DFT results

When Ni3PtAg2Cu2Al8 (Fmm2) is calculated with EAM (force field), the transverse speed of sound in a polycrystal is 2.330 km/s and the elastic Debye temperature is 316.0 K.
We ran HSE on Zr6BiSb (Pm-3) and found that its density of states within about 0.4 eV of the Fermi level is 1.063 states/eV per atom.
When the (001) Ni2Cu surface (I41/amd) (10.5 Å slab) is calculated with HSE, the density of states within about 0.2 eV of the Fermi level is 0.236 states/eV per atom and the largest spin moment on one atom is 0.980 μB.
When a neutral C interstitial in Ru2CoAl3 (P4/nmm) (24-atom cell, from the pure elements) is calculated with PET-OMat-S (machine-learned potential), the formation energy is 1.24 eV.
When CoNi2InSb (P-6m2) is calculated with optB88-vdW, the formation energy is 0.08 eV per atom.
We ran GGA-PBEsol on silver substituting for magnesium in MgIn2 (I4/mmm) (site fraction 1/9) and found that its lattice constant a is 3.270 Å, its lattice constant c is 13.07 Å, its mean distance from the doped site to its 12 nearest neighbours is 3.136 Å and its change in volume per atom is -1.234 %.
When the (100) HfNbPd surface (P4/nmm) (6.8 Å slab) is calculated with r²SCAN, the mean distance to the nearest neighbour is 2.661 Å, the distance between the film's outermost nuclei is 4.984 Å and the shortest distance between two atoms is 2.605 Å.
We ran GGA-PBEsol on a neutral N vacancy (6-fold site) in Ca3MnN3 (Cmcm) (56-atom cell, from the pure elements) (remark: doubtful) and found that its formation energy is 3.46 eV.
When the (100) CoPd2 surface (C2/m) (9.7 Å slab) is calculated with HISS (remark: doubtful: the cells may be in different spin or electronic states, so their differences needn't come from the stated change), the density of states within about 0.2 eV of the Fermi level is 0.258 states/eV per atom, the spin polarisation near the Fermi level is -19.77 % and the largest spin moment on one atom is 2.529 μB.
When Ag2ZnSiS4 (Pc) is calculated with HLE16, the calculated widest gap near the Fermi level is 3.191 eV and the calculated gap between filled and empty levels is 3.191 eV. In the lab, it shows an optical gap of 3.28 eV.
When the (010) La2GaAl5 surface (Amm2) (6.6 Å slab) is calculated with N12, the density of states within about 0.2 eV of the Fermi level is 0.821 states/eV per atom.
We ran vdW-DF-cx on the (001) AuAg surface (Pmma) (20.0 Å slab) and found that its density of states within about 0.2 eV of the Fermi level is 0.277 states/eV per atom.
We ran TASK on Mg2AgGaS4 (I-42m) and found that its electron effective mass is 0.30 electron masses.
When Ag substituting for Si in C40 CrSi2 (P6222) (1 in 18) is calculated with AM05 (remark: doubtful: it includes the strain energy of another functional's geometry), the substitution energy is 2.88 eV.
We ran mBEEF on a neutral hydrogen interstitial defect in Sc8As3Te3Se (R-3m) (30-atom host supercell) and found that its density of states within about 0.4 eV of the Fermi level is 0.531 states/eV per atom.
We ran r²SCAN on In6As5Sb (P-4m2) and found that its formation energy is -0.35 eV per atom.
We ran MACE-MPA-0 (machine-learned potential) on Co3PtCu8Al2 (Pm) and found that its volume is 12.5 Å³ per atom.
We ran HSE on a (110)-oriented film of YInBi2 (thickness t ≈ 9 Å) (remark: doubtful) and found that its density of states within about 0.2 eV of the Fermi level is 0.303 states/eV per atom.
We ran optB88-vdW on Pd5SnP (P4/mmm) and found that its density of states within about 0.4 eV of the Fermi level is 0.412 states/eV per atom.
When Y4Ni6TlInGe8 (I-42m) is calculated with HSE, the density of states within about 0.4 eV of the Fermi level is 0.294 states/eV per atom and the energy of mixing from Y2Ni3TlGe4 and Y2Ni3InGe4 in the P-4m2 structure is 0.271 meV/atom.
We ran r2SCAN+rVV10 on K2BaMnV2O8 (P-3m1) and found that its calculated widest gap near the Fermi level is 2.520 eV and its calculated gap between filled and empty levels is 2.520 eV.
We ran LDA on Cr2Ag2SbS6 (C2/m) and found that its largest spin moment on one atom is 2.993 μB.
When the (10-10) PdNiIn3 surface (P-3m1) (7.7 Å slab) is calculated with HSE (remark: doubtful: it includes the strain energy of another functional's geometry), the surface energy is 1.22 J/m².
We ran rigid-ion Morse (force field) on SnO2 (tin dioxide) (P6222) and found that its volume is 24.0 Å³ per atom. In the lab, SnO2 (P42/mnm) shows a volume of 11.92 Å³/atom (diffraction).